Computed values

[SevenNet-l3i5+D3(BJ) (machine-learned potential)] CdI2-type HfSe₂: volume = 24.5 Å³/atom
[r2SCAN meta-GGA] ZrGe2SiO8 in Pm: volume = 9.8 Å³/atom
[DFT (PBE)] AlInN₂ in P4̄m2: volume = 13.2 Å³/atom
[SevenNet-0 (machine-learned potential)] In₂GaSb₃ in P3m1: volume = 34.4 Å³/atom
[PET-OMat-S (machine-learned potential)] CdSnTe₃ in R3m: volume = 30.8 Å³/atom
[DFT (PBE)] FeSb₂ in Pnnm: volume = 20.7 Å³/atom; vs experimental value: volume 20.32 Å³/atom (diffraction)
[AM05] Y₂Sc₃InN₆ in Cm: volume = 12.6 Å³/atom
[SevenNet-0 (machine-learned potential)] NaLiI₆O₁₆ in P4̄: volume = 16.6 Å³/atom
[PET-OMAD-S (machine-learned potential)] Cd₃HgS₄ in P4̄3m: volume = 24.9 Å³/atom
[PET-OMat-S (machine-learned potential)] B2 CoTi in Pm-3m: volume = 13.3 Å³/atom
[DFT (PBE)] A15 Nb₃Sn in Pm3̄n: volume = 18.7 Å³/atom; vs experimental value: volume 18.33 Å³/atom (diffraction)
[PET-MAD-S 1.6+D3(BJ) (machine-learned potential)] cubic AlAs: volume = 22.6 Å³/atom; vs experimental value: volume 22.67 Å³/atom (diffraction)
[DFT (PBEsol)] NiAs-type CrSb in P6₃/mmc: volume = 19.3 Å³/atom; vs experimental value: volume 19.88 Å³/atom (diffraction)
[PBE+D3(BJ)] TiSnS₂Se₂ in P2/m: volume = 21.9 Å³/atom
[r2SCAN meta-GGA] wurtzite GaP: volume = 20.3 Å³/atom; vs experimental value: GaP (F-43m): volume 20.24 Å³/atom (diffraction)
[vdW-DF-C09] CaSn₃Se₄ in Pm3̄m: volume = 27.1 Å³/atom
[DFT (PBE)] SbAs in R3m: volume = 26.8 Å³/atom; vs experimental value: SbAs (R-3m): volume 25.35 Å³/atom (diffraction)
[optB88-vdW] anatase HfO₂ in I4₁/amd: volume = 14.2 Å³/atom; vs experimental value: HfO2 (P21/c): volume 11.53 Å³/atom (diffraction)
[DFT (PBEsol)] corundum (Al₂O₃): volume = 8.6 Å³/atom; vs experimental value: volume 8.47 Å³/atom (300 K, diffraction)
[MACE-MPA-0 (machine-learned potential)] In₃GaO₆ in R32: volume = 12.4 Å³/atom
[SevenNet-0+D3(BJ) (machine-learned potential)] HfSnS₂Se₂ in P2/m: volume = 23.0 Å³/atom
[DFT (PBEsol)] Sn₄Ge₃C in P4̄3m: volume = 25.0 Å³/atom
[DFT-LDA] Hf₂TiVO₈ in C222: volume = 12.1 Å³/atom
[r2SCAN meta-GGA] Ta₂NbPC₂ in Pm: volume = 13.9 Å³/atom
[PBE+D3(BJ)] Ga₃TeSe₂ in Cm: volume = 26.4 Å³/atom
[PBEsol+D3(BJ)] rock-salt CsCl in Fm3̄m: volume = 38.9 Å³/atom; vs experimental value: volume 43.24 Å³/atom (diffraction)
[PET-OMat-S (machine-learned potential)] CoCrSi₂ in P2₁: volume = 11.6 Å³/atom
[DFT (PBE)] AlBN₂ in R3m: volume = 8.3 Å³/atom
[DFT-LDA] Pb₂SiGeO₈ in Pm: volume = 10.9 Å³/atom
[DFT-LDA] ZrSeTe in P3m1: volume = 26.3 Å³/atom
[PET-MAD-S 1.6 (machine-learned potential)] Sn₂Pb₂SeS₃ in P4/mmm: volume = 26.5 Å³/atom
[DFT (PBE)] TiSnO4 in Cmmm: volume = 11.6 Å³/atom